First-principles data

With PBEsol, we obtain for ordered In0.5Al0.5N [R3m] (+1% biaxial strain in the (0001) plane) a mean atomic volume of 13.0 A^3/atom. Calculations on 3R-copper aluminum dioxide (at 8 GPa) with PBEsol (remark: without LO-TO splitting) yield a highest Γ-point phonon frequency of 790 cm-1. In experiments on CuAlO2 (delafossite, R-3m) at ambient pressure, the highest zone-centre phonon is 767 cm⁻¹ (powder, Raman spectroscopy). Calculations on BeZnTe2 [P-4m2] with PET-OMAD-S (machine-learned potential) yield a Voigt–Reuss–Hill shear modulus of 31.27 GPa, a Hill Young's modulus E_H of 78.47 GPa, a max. Γ phonon freq. (computed cell) of 473.7 cm-1, a mixing energy relative to ZnTe and BeTe in the F-43m structure of 15.43 meV atom⁻¹, a Poisson's ratio ν_H in the Hill approximation of 0.255 and a longitudinal sound velocity v_l (polycrystalline) of 4.163 km/s. Calculations on CdPd [P-6m2] with PET-OMat-S (machine-learned potential) yield a lowest zone-center optical phonon frequency (negative if imaginary) of 96.56 cm-1. Calculations on CaC2 (calcium dicarbide) [I4/mmm] (+0.8% biaxial strain in the (100) plane) with r2SCAN yield a mean atomic volume of 16.2 A^3/atom. Experiment gives unstrained CaC2 (P-1) a volume of 16.32 Å³/atom (diffraction). Calculations on Mg2Si (dimagnesium silicide) [Fm-3m] (+1% biaxial strain in the (110) plane) with r2SCAN yield a strain energy E_s of 1.834 meV atom⁻¹ and a mean in-plane stress σ_∥ (positive = tensile) of 1.369 GPa. Calculations on ZnTe [F-43m] with PBE0@PBE yield a theoretical smallest direct gap of 2.875 eV. Measurements on ZnTe (F-43m) find a band gap of 2.2 eV (sphalerite). With PBEsol, we obtain for PbS (lead monosulfide) [P63/mmc] a D_calc of 7.650 g/cm^3, an average nearest-neighbour interatomic distance of 2.967 Å, a cell length a of 4.062 Å, a length of lattice vector c of 7.269 Å and a min. NN distance for Pb of 2.967 Å. In the lab, PbS (galena, Fm-3m) shows a density of 7.6 g/cm³. With RPBE, we obtain for cubic zirconium(III) nitride a D(E) averaged from about 0.2 eV below to about 0.2 eV above E_F of 0.324 states/eV per atom and a Fermi velocity averaged over the Fermi surface of 10.45 10⁵ m/s. With PBEsol, we obtain for GeP3 (germanium triphosphide) [R-3m] (on the lattice of SnP3) a D(E) averaged from about 0.2 eV below to about 0.2 eV above E_F of 0.249 states/eV per atom. Calculations on rocksalt caesium chloride [Fm-3m] with PBE yield a theoretical band gap of 4.76 eV. When CsCl (Pm-3m) is measured, the band gap is 8.3 eV. Calculations on InGa2Sb3 [I-4m2] with PBE yield a mean atomic volume of 31.9 A^3/atom. With PBEsol, we obtain for NaH [Fm-3m] a cell length a of 4.791 Å, a D_calc of 1.450 g/cm^3, an average nearest-neighbour interatomic distance of 2.395 Å and a mean H–neighbor distance (6 nearest neighbors) of 2.395 Å. In experiments on it, a = 4.89 Å (rock salt) and the density is 1.36 g/cm³ (rock salt, X-ray density). With PBE, we obtain for rocksalt lithium fluoride a K_0 of 70 GPa. Measurements on it find a bulk modulus of 65 GPa. With PBEsol, we obtain for TiSi3C4 [P-4m2] a Debye temperature derived from elastic moduli of 788.0 K. With PBEsol, we obtain for Zn2SSe [P3m1] a formation enthalpy of -0.72 eV/atom. With r2SCAN, we obtain for perovskite potassium metatantalate (-4.5% uniaxial strain along [001]) a D_calc of 7.197 g/cm^3, an average nearest-neighbour interatomic distance of 2.123 Å, a smallest first-neighbour distance of oxygen of 1.908 Å, a first-shell O bond distance (max.) of 2.013 Å and an average transverse strain of 0.746 %. In experiments on unstrained KTaO3 (cubic perovskite, Pm-3m), the density is 7.012 g/cm³. With vdW-DF-cx, we obtain for HfPtSi [F-43m] a mean atomic volume of 18.7 A^3/atom. Experiment gives HfPtSi (Pnma) a volume of 15.91 Å³/atom (diffraction). Calculations on TaAs (tantalum monoarsenide) [P-6m2] with PET-OMat-S (machine-learned potential) yield a mean atomic volume of 17.6 A^3/atom. With PBE, we obtain for cubic rhenium(VI) oxide a theoretical band gap of 0.00 eV. When ReO3 (Pm-3m) is measured, the band gap is 0 eV (metallic, no gap). Calculations on wurtzite BP [P63mc] (at 3 GPa) with PBEsol (remark: without LO-TO splitting) yield a highest Γ-point phonon frequency of 821 cm-1. Experimentally, BP (zinc blende, F-43m) at ambient pressure has a highest zone-centre phonon of 794 cm⁻¹ (300 K, Raman scattering). With PBEsol, we obtain for TaNb2N3 [P-6m2] a cell length a of 2.931 Å, a length of lattice vector c of 8.588 Å, a D_calc of 10.62 g/cm^3 and an average nearest-neighbour interatomic distance of 2.213 Å. With PBEsol, we obtain for ordered Cd0.5Zn0.5S0.5Se0.5 [R3m] a directionally averaged hole effective mass (harmonic mean) of 0.236 m₀, a Voigt–Reuss–Hill shear modulus of 21.88 GPa, a Hill Young's modulus E_H of 58.86 GPa, a C11 of 97.21 GPa and a C12 of 47.34 GPa. With PBEsol, we obtain for Föppl-structure dilithium peroxide (-1.5% biaxial strain in the (11-20) plane) a lattice strain perpendicular to the (11-20) planes of 0.667 %. Calculations on K2NiF4-type K2MgF4 with PET-MAD-S 1.6 (machine-learned potential) yield a formation enthalpy of -3.43 eV/atom. Calculations on wurtzite zinc monoxide [P63mc] (at 8 GPa) with GW (G₀W₀@PBE) yield a theoretical band gap of 2.18 eV. When ZnO (wurtzite, P63mc) at ambient pressure is measured, the band gap is 3.37 eV. With PET-OMat-S (machine-learned potential), we obtain for ordered Ga0.5Al0.5N [P3m1] (-2.4% biaxial strain in the (0001) plane) a strain energy E_s of 18.39 meV atom⁻¹ and a mean in-plane stress σ_∥ (positive = tensile) of -11.37 GPa. With LDA, we obtain for BaCdF4 [P4/mmm] (remark: doubtful: the cell and its end members may not have kept one structure) a mixing energy relative to CdF2 and BaF2 in the Fm-3m structure of 78.74 meV atom⁻¹. With PBEsol, we obtain for half-Heusler hafnium nickel stannide [F-43m] a lowest zone-center optical phonon frequency (negative if imaginary) of 173.1 cm-1, an average lattice thermal conductivity at 300 K of 18.73 W/m-K and an orientation-averaged phonon thermal conductivity at 300 K for isotopically pure material of 19.47 W/m-K. In the lab, HfNiSn (F-43m) shows a thermal conductivity of 12 W/(m K) (300 K). With PBE, we obtain for cubic boron monoarsenide [F-43m] (at 8 GPa) a mean atomic volume of 13.2 A^3/atom. In the lab, BAs (F-43m) at ambient pressure shows a volume of 13.63 Å³/atom (diffraction). Calculations on β-LiAg [Pm-3m] (+1% biaxial strain in the (110) plane) with PBEsol yield a D(E) averaged from about 0.2 eV below to about 0.2 eV above E_F of 0.294 states/eV per atom, a Fermi velocity averaged over the Fermi surface of 10.15 10⁵ m/s, a free-carrier plasma energy averaged over all directions of 7.646 eV, a (ρλ)_avg over directions of 9.403 10⁻¹⁶ Ω m², a strain energy E_s of 0.621 meV atom⁻¹ and a mean in-plane stress σ_∥ (positive = tensile) of 0.680 GPa. With rSCAN, we obtain for MoVC2 [P-3m1] a D(E) averaged from about 0.2 eV below to about 0.2 eV above E_F of 0.759 states/eV per atom and a Fermi velocity averaged over the Fermi surface of 3.019 10⁵ m/s.